Calculated properties

We ran HSE06 hybrid DFT on GdO<sub>3</sub>Sc (space group Pnma) (-2% [001] uniaxial strain) (remark: without LO-TO splitting) and found that its top zone-centre optical mode is 676 cm⁻¹. When unstrained GdO3Sc (Pnma) is measured, the highest zone-centre phonon is 669 cm⁻¹ (single crystal, polarized Raman scattering at room temperature). We ran r2SCAN+D3(BJ) on Ge3SeS5 (space group P3m1) (on the lattice of Pt3SeS5) (remark: without LO-TO splitting) and found that its top zone-centre optical mode is 372 cm⁻¹.